First-principles data

* Rb2AgSb in Cmcm, orthorhombic, Mg substitutional on Ag, 25% Mg substitution: HSE06 theoretical max. energy gap near EF 1.471 eV, theoretical HOMO-LUMO gap 0.000 eV
* In2AlAs3 in P3m1, trigonal, (11-20) surface, film thickness 4.3 Å: PBE specific surface energy 0.40 J m-2
* In4Al3GaP6As2 in Pm, monoclinic: MACE-MPA-0+D3(BJ) (machine-learned potential) bulk modulus 78 GPa
* NaAlSSe in R3m, (11-20) surface, 9.0 Å film: PBE valence band maximum below the vacuum level 4.79 eV
* HfNb3Ti2C6 in C2/m, monoclinic, (100) surface, film thickness 13.3 Å: PBEsol mean nearest-neighbour distance 2.150 Å, extent of the slab's atomic coordinates along the surface normal 11.19 Å, minimum atomic pair distance r_min 2.075 Å
* NaAgClBr in R3m, rhombohedral, (11-20) surface, film thickness 8.1 Å: HSE06@PBE valence band maximum below the vacuum level 6.63 eV
* MgCd2S2Se in P3m1, (11-20) surface, 4.2 Å film: PBE mean nearest-neighbour distance 2.459 Å, extent of the slab's atomic coordinates along the surface normal 2.587 Å, minimum atomic pair distance r_min 2.398 Å
* HfTaS2Se2 in Pm, monoclinic, ultrathin sheet, 1-layer: optB88-vdW average DOS within approximately ±0.2 eV of the Fermi level 0.375 states/eV per atom
* In3PAs2 in Imm2, orthorhombic, (100) surface, film thickness 6.4 Å: HSE06 theoretical energy gap 1.06 eV [lab value: bulk In3PAs2 (alloy, F-43m): band gap = 0.7 eV (0 K, transmission edge and photoluminescence)]
* silica in Pna2_1, orthorhombic, neutral Cu interstitial, periodic cell with 24 atoms: HSEsol (remark: doubtful) theoretical max. energy gap near EF 2.199 eV [lab value: undoped SiO2 (P3121): band gap = 8.6 eV (XPS valence edge plus core-level electron energy loss onset)]
* fluorite-type CoSi2 in Fm-3m, neutral N interstitial, 24-atom cell, Si-rich: PET-OMat-S (machine-learned potential) defect formation enthalpy ΔHf 1.78 eV
* titanium nitride, Mn substitutional on Ti, 1 of 16 replaced: PBE average DOS within approximately ±0.4 eV of the Fermi level 0.439 states/eV per atom, near-EF spin polarization 10.47 %, total spin moment ms of the cell 3.973 μ_B, largest atomic spin magnetic moment 3.598 μ_B
* In2Al2N3P in Cm, monoclinic, (010) surface, film thickness 3.5 Å: r2SCAN valence band maximum below the vacuum level 5.87 eV
* LaCrAsS in P4/nmm, tetragonal: r2SCAN average DOS within approximately ±0.4 eV of the Fermi level 0.196 states/eV per atom, largest atomic spin magnetic moment 3.203 μ_B
* InAlPSb in Pmm2, orthorhombic, neutral antisite P on the Al sublattice, 32-atom cell, chemical potentials of the pure elements: PBE+D3(BJ) (remark: doubtful) defect formation enthalpy ΔHf 1.87 eV
* Ca2MgPtPd in Imm2, orthorhombic: SevenNet-l3i5 (machine-learned potential) formation energy per atom -0.78 eV/atom